Measurements on ZnO (P63mc) find a highest zone-centre phonon of 551.7 cm⁻¹ (single crystal, 10 K, inelastic neutron scattering).
Q: What does GGA-PBEsol give for zinc-blende ZnO (remark: without LO-TO splitting)?
A: The maximum zone-center phonon frequency (no LO-TO splitting) is 384 cm^-1.

Task: estimate the PET-OMAD-S (machine-learned potential) result for TaW (Cmmm) (+1.5% uniaxial strain along [100]) (remark: without LO-TO splitting).
Answer: maximum zone-center phonon frequency (no LO-TO splitting) 193 cm^-1

Q: What does MACE-MPA-0 (machine-learned potential) give for Sr2YRuO6 (R-3) (remark: without LO-TO splitting)?
A: The maximum zone-center phonon frequency (no LO-TO splitting) is 729 cm^-1.

Q: What does GGA-PBE give for Cs₂ZrF₄Cl₂ (No. 123) (remark: without LO-TO splitting)?
A: The maximum zone-center phonon frequency (no LO-TO splitting) is 580 cm^-1.

Q: What does GFN1-xTB (tight binding) give for PtMoS₄ (No. 164) (remark: doubtful: it relaxed to a cell whose proportions differ from the given one's by over 8%; without LO-TO splitting)?
A: The maximum zone-center phonon frequency (no LO-TO splitting) is 321 cm^-1.

When unstrained AlSb (F-43m) is measured, the highest zone-centre phonon is 319 cm⁻¹ (infrared reststrahlen reflectivity).
Task: estimate the PET-MAD-S 1.6+D3(BJ) (machine-learned potential) result for wurtzite AlSb (P63mc) (-1.5% biaxial strain in the (10-10) plane) (remark: without LO-TO splitting).
Answer: maximum zone-center phonon frequency (no LO-TO splitting) 338 cm^-1

Task: estimate the PET-MAD-S 1.6 (machine-learned potential) result for PdNiSi₂ (No. 99) (at 1.5 GPa) (remark: without LO-TO splitting).
Answer: maximum zone-center phonon frequency (no LO-TO splitting) 401 cm^-1

Task: estimate the GGA-PBEsol result for Mg3ZnS3Se (Pmm2) (-2% biaxial strain in the (001) plane) (remark: without LO-TO splitting).
Answer: maximum zone-center phonon frequency (no LO-TO splitting) 359 cm^-1

Task: estimate the GGA-PBEsol result for CsCl-type HfOs (remark: without LO-TO splitting).
Answer: maximum zone-center phonon frequency (no LO-TO splitting) 158 cm^-1

In the lab, SiO2 (P3221) shows a highest zone-centre phonon of 1157 cm⁻¹ (1.5 K, infrared reflectivity fit).
Q: What does GGA-PBEsol give for quartz (silica) (No. 154) (remark: without LO-TO splitting)?
A: The maximum zone-center phonon frequency (no LO-TO splitting) is 1140 cm^-1.

Task: estimate the GGA-PBEsol result for Hf3ZrO8 (P-42m) (-3.6% biaxial strain in the (001) plane) (remark: without LO-TO splitting).
Answer: maximum zone-center phonon frequency (no LO-TO splitting) 780 cm^-1

Q: What does GGA-PBEsol give for an ultrathin sheet of InGaSSe (-1.5% biaxial strain in its plane) (remark: without LO-TO splitting)?
A: The maximum zone-center phonon frequency (no LO-TO splitting) is 320 cm^-1.

Task: estimate the PET-OMat-S (machine-learned potential) result for Ti₂ZrMoC₄ (No. 12) (remark: without LO-TO splitting).
Answer: maximum zone-center phonon frequency (no LO-TO splitting) 696 cm^-1

Q: What does GGA-PBEsol give for InAl (No. 221) (remark: without LO-TO splitting)?
A: The maximum zone-center phonon frequency (no LO-TO splitting) is 163 cm^-1.

Q: What does GGA-PBE give for Au₂GeO₂ (No. 15) (remark: without LO-TO splitting)?
A: The maximum zone-center phonon frequency (no LO-TO splitting) is 499 cm^-1.

Task: estimate the PBE+D3 result for 1T-tin diselenide (+3% shear strain between [1-100] and [11-20]) (remark: without LO-TO splitting).
Answer: maximum zone-center phonon frequency (no LO-TO splitting) 238 cm^-1